Pt₂Se₃ (space group Pmmn) / optB86b-vdW / ΔHf: -0.18 eV per atom
OsGa3 (space group P42/mnm) / r2SCAN+rVV10 / ΔHf: -0.27 eV per atom; vs measured: formation enthalpy = -110 kJ/mol, or -0.284 eV/atom (298 K, direct synthesis calorimetry)
barium metatantalate (BaTa₂O₆) (space group Fm3̄m) / DFT (r2SCAN) / ΔHf: -3.21 eV per atom
MgFe₂Mo₂O₈Cl₂ (space group C2/m) / r2SCAN+U / ΔHf: -1.93 eV per atom
SrNdGaO₄ (space group I4mm) / BEEF-vdW / ΔHf: -2.69 eV per atom
LiZn2F5 (space group Cmcm) / DFT (r2SCAN) / ΔHf: -2.70 eV per atom
Sc₄GeN₃ (space group P6₃/mmc) / DFT (r2SCAN) / ΔHf: -1.83 eV per atom
Au₂HgIn₂Sn (space group R3m) / DFT (r2SCAN) / ΔHf: -0.18 eV per atom
K4BeAs2 (space group R-3m) / DFT (r2SCAN) / ΔHf: -0.56 eV per atom
Zr₆AlC₄ (space group Cmcm) / DFT (r2SCAN) / ΔHf: -0.86 eV per atom
MnPdF₆ (space group R3̄) / DFT (r2SCAN) / ΔHf: -2.22 eV per atom
Ta₄MoFe (space group P4/mmm) / DFT (r2SCAN) / ΔHf: -0.10 eV per atom
α-ZnP2O6 (space group C2/c) / DFT (r2SCAN) / ΔHf: -2.22 eV per atom; vs measured: ZnP2O6 (phase not stated): formation enthalpy = -497.9 kcal/mol (single crystal, 298.15 K)
Mg3HgSe4 (space group I-42m) / r2SCAN+rVV10 / ΔHf: -1.14 eV per atom
Y₂MnFeO₆ (space group P2₁/c) / r2SCAN+U / ΔHf: -2.95 eV per atom
Fe3C (space group P6322) / DFT (r2SCAN) / ΔHf: 0.15 eV per atom; vs measured: Fe3C (α, Pnma): formation enthalpy = 25.12 kJ/mol, or 0.06509 eV/atom (298 K)
calcite-type aluminium orthoborate (space group R3̄c) / DFT (r2SCAN) / ΔHf: -2.96 eV per atom
MgGaAlS₄ (space group Pnma) / DFT (r2SCAN) / ΔHf: -1.24 eV per atom
Ni₅Ge₃ (space group C2/c) / DFT-PBEsol / ΔHf: -0.37 eV per atom
SrCu₃O₄ (space group Pm3̄n) / r2SCAN+U / ΔHf: -1.33 eV per atom
CuPt-ordered GaAlAs2 (space group R3m) / r2SCANh / ΔHf: -0.57 eV per atom
SrLa₃MgAlO₈ (space group Amm2) / hybrid DFT (HSE06) / ΔHf: -3.27 eV per atom
Sc₄CoPd₃ (space group Im3̄m) / DFT (r2SCAN) / ΔHf: -0.76 eV per atom
Bi₃TaO₇ (space group P1̄) / r2SCAN+rVV10 / ΔHf: -1.93 eV per atom